{"compound": "hexagonal vanadium disilicide", "method": "PBE0", "cell volume per atom [Å^3/atom]": 12, "measured": "volume = 12.82 Å³/atom (diffraction)"}
{"compound": "eitelite Na₂MgC₂O₆", "method": "r2SCAN0", "cell volume per atom [Å^3/atom]": 10, "measured": "volume = 10.52 Å³/atom (diffraction)"}
{"compound": "antifluorite disodium selenide", "space_group": "Fm-3m", "method": "r2SCANh", "cell volume per atom [Å^3/atom]": 26, "measured": "volume = 26.31 Å³/atom (diffraction)"}
{"compound": "Eu₃Sb₄S₉", "space_group": "Pnma", "method": "r2SCANh", "cell volume per atom [Å^3/atom]": 25, "measured": "volume = 24.77 Å³/atom (diffraction)"}
{"compound": "chromic fluoride", "space_group": "R-3c", "method": "r2SCAN+D4", "cell volume per atom [Å^3/atom]": 11}
{"compound": "monoclinic ZrO2", "space_group": "P21/c", "method": "BLYP", "cell volume per atom [Å^3/atom]": 12, "measured": "volume = 11.74 Å³/atom (diffraction)"}
{"compound": "AgPdI₃O₉", "space_group": "P-1", "method": "r2SCAN meta-GGA", "cell volume per atom [Å^3/atom]": 16, "measured": "volume = 15.61 Å³/atom (173 K, diffraction)"}
{"compound": "magnesium chromite", "space_group": "Cmcm", "method": "revTPSS", "cell volume per atom [Å^3/atom]": 9, "measured": "MgCr2O4 (Fd-3m): volume = 10.33 Å³/atom (diffraction)"}
{"compound": "disilver dimolybdate", "space_group": "P-1", "method": "HSEsol", "cell volume per atom [Å^3/atom]": 13, "measured": "volume = 13.36 Å³/atom (diffraction)"}
{"compound": "Ag₈GeS₆", "space_group": "Pna2₁", "method": "r2SCAN-L", "cell volume per atom [Å^3/atom]": 20, "measured": "volume = 19.99 Å³/atom (diffraction)"}
{"compound": "ZrLa₂S₅", "space_group": "Pnma", "method": "r2SCAN meta-GGA", "cell volume per atom [Å^3/atom]": 22, "measured": "volume = 21.71 Å³/atom (100 K, diffraction)"}
{"compound": "AgTaO3", "space_group": "R3c", "method": "BLYP", "cell volume per atom [Å^3/atom]": 13, "measured": "volume = 12.10 Å³/atom (diffraction)"}
{"compound": "Li2In2GeSe6", "space_group": "Cc", "method": "B3LYP", "cell volume per atom [Å^3/atom]": 28, "measured": "volume = 25.68 Å³/atom (296 K, diffraction)"}
{"compound": "rock-salt NaBr", "space_group": "Fm-3m", "method": "rev-vdW-DF2", "cell volume per atom [Å^3/atom]": 26, "measured": "volume = 26.65 Å³/atom (305 K, diffraction)"}
{"compound": "LiNaHSiB₃O₈", "space_group": "P2₁/c", "method": "PBE0", "cell volume per atom [Å^3/atom]": 10, "measured": "volume = 9.90 Å³/atom (298 K, diffraction)"}
{"compound": "NaBrO3", "space_group": "P213", "method": "DFT (PBEsol)", "cell volume per atom [Å^3/atom]": 15, "measured": "volume = 15.09 Å³/atom (diffraction)"}
{"compound": "triclinic thallium antimony disulfide", "method": "BLYP", "cell volume per atom [Å^3/atom]": 35, "measured": "volume = 26.66 Å³/atom (diffraction)"}
{"compound": "α-silver gallate", "method": "B3LYP", "cell volume per atom [Å^3/atom]": 12, "measured": "AgGaO2 (Pna21): volume = 13.59 Å³/atom (293 K, diffraction)"}
{"compound": "manganese sulphate", "space_group": "Cmcm", "method": "rev-vdW-DF2", "cell volume per atom [Å^3/atom]": 12, "measured": "volume = 12.09 Å³/atom (diffraction)"}
{"compound": "tetragonal AuCsBr₃ perovskite", "space_group": "I4/mmm", "method": "BEEF-vdW", "cell volume per atom [Å^3/atom]": 39}
{"compound": "MnP-type palladium monogermanide", "space_group": "Pnma", "method": "r2SCAN+D3", "cell volume per atom [Å^3/atom]": 16, "measured": "volume = 15.75 Å³/atom (diffraction)"}
{"compound": "dinickel boride", "space_group": "I4/mcm", "method": "HSE06 hybrid DFT", "cell volume per atom [Å^3/atom]": 8, "measured": "volume = 8.82 Å³/atom (diffraction)"}
{"compound": "ErPt3", "space_group": "Pm-3m", "method": "vdW-DF2", "cell volume per atom [Å^3/atom]": 19, "measured": "volume = 16.63 Å³/atom (diffraction)"}
{"compound": "PbFeO₄B", "space_group": "Pnma", "method": "DFT (PBE)", "cell volume per atom [Å^3/atom]": 13, "measured": "volume = 12.39 Å³/atom (293 K, diffraction)"}